| formula | space group | case | experiment | method | remark | volume [Å3/atom] |
|---|---|---|---|---|---|---|
| rhombohedral S$_{2}$Sb$_{2}$Se | R3m, No. 160 | - | - | MACE-MPA-0+D3(BJ) (machine-learned potential) | - | 24.3 |
| Hg4SSe3 | Pm | - | - | r2SCAN | - | 28.7 |
| trigonal HfSSe | P3m1, No. 156 | - | - | PET-OMAD-S+D3(BJ) (machine-learned potential) | - | 21.4 |
| monoclinic AsGa$_{3}$InN$_{3}$ | Cm, No. 8 | +3% (010) biaxial strain | - | HSE06 | - | 15.3 |
| triclinic O$_{3}$TiZn | P$\bar{1}$, No. 2 | - | - | r2SCAN | - | 14.1 |
| D022 TaPt3 | I4/mmm | - | TaPt3 (Pmmn): volume = 15.39 Å³/atom (diffraction) | MACE-MPA-0 (machine-learned potential) | - | 15.9 |
| ZrRu2Sb | P4/mmm | - | - | PBEsol | - | 16.5 |
| antiperovskite AlCGd$_{3}$ | - | -3.6% (001) biaxial strain | - | PBEsol+U | - | 22.2 |
| orthorhombic ordered YSc$_{0.5}$In$_{0.5}$N$_{2}$ | Cmmm, No. 65 | -1.2% (001) biaxial strain | - | TM | - | 13.2 |
| rhombohedral ordered Rb$_{0.8}$Cs$_{0.2}$H | R$\bar{3}$m, No. 166 | - | - | PBEsol | - | 26.9 |
| rhombohedral As$_{3}$In$_{5}$NSb | R3m, No. 160 | under 2 GPa | - | PBEsol | - | 25.8 |
| MgGaInSe2Te2 | C2 | - | - | PBEsol | - | 29.5 |
| monoclinic SeSnTeZn | Pm, No. 6 | - | - | HSE06 | - | 31.0 |
| cubic InNiSb | F$\bar{4}$3m, No. 216 | - | - | LDA | - | 19.3 |
| Ir2ZnGe | Fm-3m | - | - | SOGGA | - | 13.6 |
| tetragonal PPt$_{3}$Y | I4mm, No. 107 | - | - | r2SCAN+SOC | - | 17.3 |
| monoclinic ordered CuGaSe$_{1.5}$S$_{0.5}$ | C2, No. 5 | - | - | PBEsol | - | 20.6 |
| Pt10SiGe | P-1 | - | - | N12 | doubtful: it relaxed to a cell whose proportions differ from the given one's by over 8% | 15.0 |
| cubic AlF$_{6}$Y | Fm$\bar{3}$m, No. 225 | -3% (001) biaxial strain | - | LDA | - | 14.3 |
| zinc blende GaN | - | - | GaN (P63mc): volume = 11.52 Å³/atom (diffraction) | PBEsol | - | 11.4 |
| hexagonal Lu$_{2}$Mg | P6$_{3}$/mmc, No. 194 | - | - | HSE06 | - | 28.2 |
| rhombohedral SbSc$_{2}$Se | R$\bar{3}$m, No. 166 | - | - | SOGGA | - | 21.8 |
| TaF4 | I4/mmm | -3% biaxial strain in the (001) plane | - | r2SCAN+D3(BJ) | - | 12.2 |
| orthorhombic BeCd$_{2}$O$_{3}$ | Imm2, No. 44 | -1.6% (001) biaxial strain | - | PBEsol | - | 12.1 |